Calculated properties

According to DFT-HSE06, chalcopyrite BeSiN2 has a magnetization M of 0.00 μB per atom.
At the Meep, on r²SCAN with the gap of HSE06 level, cubic MgS2 (Pa-3) shows a 193 nm extinction ratio as a wire-grid polarizer of 0.1 dB and a transmittance of the wire-grid polariser at a wavelength of 193 nm of 3 %.
According to DFT-r2SCAN, D88 Ti5Si3 (spin-orbit: if heavy) has a phonon-limited resistivity at 300 K along the most conductive direction (r2SCAN, with any spin-orbit correction) of 30.14 μΩ-cm, a ρ_max/ρ_min over directions (r2SCAN, SOC-corrected where applicable) of 2.08, an electrical resistivity due to phonon scattering at 77 K in the Ziman approximation, using r2SCAN with any correction for spin-orbit interaction of 4.91 μΩ-cm, a phonon-limited TCR at 300 K (r2SCAN, including any SOC correction) of 0.392 % per K, a Drude relaxation time at 300 K (r2SCAN, with any spin-orbit correction) of 16.2 fs and a Drude plasma energy at the r2SCAN level, with any correction for the spin-orbit interaction of 2.56 eV.
According to DFT-r2SCAN, cubic Sc4CN3 (Pm-3m) has a mean atomic volume of 11.7 Å3/atom.
At the DFT-r2SCAN level, orthorhombic Ca2AgBiTe4 (Cmmm) (carriers: electrons, per-atom: 0.1) shows a r2SCAN superconducting transition temperature at a doping of 0.1 electrons per atom of 3.9 K, a T_c (anisotropic, r2SCAN, 0.1 e⁻/atom doping) of 4.0 K, a r2SCAN electron-phonon coupling constant λ at a doping of 0.1 electrons per atom of 0.86 and a logarithmic average phonon frequency ω_log at a doping of 0.1 electrons per atom in r2SCAN of 6.4 meV.
According to r²SCAN+rVV10, a (1 0 -1)-oriented surface of monoclinic KTlGa2Te3 (C2/m) has a surface formation energy of 0.31 J/m2.
According to r²SCAN, static, by perturbation theory, GeNb9O9Cl20F (Cm) has a powder-averaged static SHG coefficient of 60.28 pm/V and a largest static nonlinear optical coefficient d for parallel polarisations of 140.29 pm/V.
According to DFT-HSE06, MgPa2O6 (P-3m1) has a computed E_g (direct) of 4.69 eV, a ρ of 8.69 g/cm^3 and an energy above the convex hull of competing phases of 68 meV atom⁻¹.
At the r²SCAN+rVV10 level, a (3 1 1)-oriented surface of cubic KAu (Fm-3m) shows a surface formation energy of 0.13 J/m2.
At the r²SCAN with the gap of HSE06, with independent particles level, orthorhombic Ca3AlSb3 (Pnma) shows an imaginary part of the film's refractive index at 365 nm of 2.51 and a real part of the film's complex refractive index at 365 nm of 3.64.
At the DFT-r2SCAN level, a (10-14)-oriented surface of rhombohedral Y7ZrW4N16 (R-3m) shows a work function Φ of 4.43 eV.
Experimentally, Cd0.5Zn0.5Se (alloy, F-43m) has a band gap of 2.1 eV (experimental value quoted from Adachi's 2009 compilation). At the DFT-HSE06 level, tetragonal ordered Cd0.5Zn0.5Se (P-4m2) shows a computed band gap of 1.79 eV.
At the r²SCAN+rVV10 level, monoclinic Bi13Sb2 (C2/m) shows a ρ of 9.56 g/cm^3, an energy above the convex hull of competing phases of 51 meV atom⁻¹, a cohesion energy of 2.53 eV/atom and a total density of states (TDOS) at E_F of 0.49 per eV per atom.
According to DFT-HSE06, rhombohedral ZnGa4As4S (R3m) has a BTE-calculated a-axis lattice thermal conductivity κ_L at T = 300 K at the HSE06 level of 22.03 W/(m·K), a lattice thermal conductivity κ_b at 300 K from HSE06 BTE calculations of 22.03 W/(m·K), a BTE-predicted c-direction phonon thermal conductivity κ_ph at 300 K in HSE06 of 16.83 W/(m·K), a κ-weighted median phonon MFP (HSE06, BTE, 300 K) of 222.2 nm, an isotropic average of κ_l at 300 K in the absence of isotopic disorder (HSE06 Boltzmann transport calculation) of 20.66 W/(m·K) and a four-phonon scattering fraction for heat-carrying phonons at 300 K (BTE, HSE06) of 9.1 %.
At the HSE06+D3 level, rhombohedral Al2CS (R-3m) (temperature: 300) shows a BTE-predicted c-direction phonon thermal conductivity κ_ph at 300 K in HSE06 of 5.70 W/(m·K).
According to r²SCAN+U, beta-NiB4O7 has an E_form of -2.41 eV/atom.